Calculated properties

With SevenNet-0 (machine-learned potential), we obtain for neutral F in an interstitial position in SnSi5 (space group I-4m2) (Si-rich limit, 30-atom supercell) a defect formation energy of -1.65 eV. Calculations on a neutral Hf vacancy defect (site 2 of 2) in Ta3ZrHf2N6 (space group P3m1) (48-atom supercell, referenced to the pure elements) with DFT-r2SCAN yield a defect formation energy of 1.12 eV. With DFT-r2SCAN, we obtain for an alpha-GaAgO2(11-20) slab (space group R-3m) (6.0 Å thin film) a surface energy of 1.05 J/m². Calculations on a neutral Si vacancy defect in SiC (space group P6_3/mmc) (periodic cell with 48 atoms) with GFN1-xTB (tight binding) yield a density of states within about 0.4 eV of the Fermi level of 0.303 states/eV per atom. With DFT (LDA), we obtain for a sheet of MnFePBr (space group Pmm2) (1 layer) a density of states within about 0.2 eV of the Fermi level of 0.805 states/eV per atom, a spin polarisation near the Fermi level of 40.07 % and a largest spin moment on one atom of 2.534 μB. Calculations on Mo-site vanadium (site 1 of 3) in Mo5B6 (space group Cmmm) (10% V substitution) with DFT-r2SCAN yield a lattice constant a of 3.066 Å, a lattice constant b of 22.24 Å, a lattice constant c of 3.142 Å, a mean distance from the doped site to its 7 nearest neighbours of 2.315 Å and a change in volume per atom of -1.137 %. With DFT-r2SCAN, we obtain for a (10-10)-oriented surface of sederholmite (NiSe) (15.8 Å thin film) a mean distance to the nearest neighbour of 2.458 Å, a distance between the film's outermost nuclei of 14.68 Å and a shortest distance between two atoms of 2.439 Å. Calculations on an ordered Mg0.25Cd0.75O(010) slab (space group Amm2) (4.3 Å thin film) with PET-MAD-S 1.6+D3(BJ) (machine-learned potential) yield a surface energy of 2.54 J/m². With DFT-HSE06, we obtain for a zinc-blende ZnS(110) slab (7.6 Å thin film) a computed band gap of 3.72 eV. As measured, bulk ZnS (sphalerite, F-43m) has a band gap of 3.6 eV (at Γ). With DFT-HSE06, we obtain for α-quartz SiO2 (space group P3221) a computed band gap of 7.43 eV. In experiments on it, the optical gap is 8.5 eV (the onset of absorption, not the exciton's peak, at 80 K, by optical absorption, on a single crystal). Calculations on a wurtzite CdTe(10-10) slab (space group P6_3mc) (12.1 Å thin film) with r²SCAN+D4 yield a surface energy of 0.31 J/m². With DFT-r2SCAN, we obtain for ordered Hf0.5Ti0.5Si2 (space group F222) a density of states within about 0.4 eV of the Fermi level of 0.313 states/eV per atom. With rev-vdW-DF2, we obtain for Te-site Sb (site 3 of 3) in ordered WSe0.5Te1.5 (space group P3m1) (substituted fraction x = 1/12) (remark: doubtful) a substitution energy of 1.10 eV. Calculations on the (010) surface of CoNiGeSi (space group P21/m) (6.5 Å film) with SevenNet-l3i5 (machine-learned potential) yield a surface energy of 1.45 J/m². With revPBE, we obtain for a SiS2(001) slab (space group Pa-3) (11.4 Å thin film) (remark: doubtful: the cells may differ in a second way, such as a distortion that only some of them made, so their differences needn't come from the stated change) a computed band gap of 1.95 eV. Calculations on WIn5AlO12 (space group P1) with MACE-MPA-0 (machine-learned potential) yield a shear modulus (Hill average) of 60.38 GPa, a Young's modulus (Hill average) of 160.5 GPa, a highest zone-centre vibration of the computed cell of 813.9 cm⁻¹, an energy of mixing from In6WO12 and Al6WO12 in the R-3 structure of 20.99 meV/atom, a Poisson's ratio (Hill average) of 0.329 and a longitudinal speed of sound in a polycrystal of 5.848 km/s.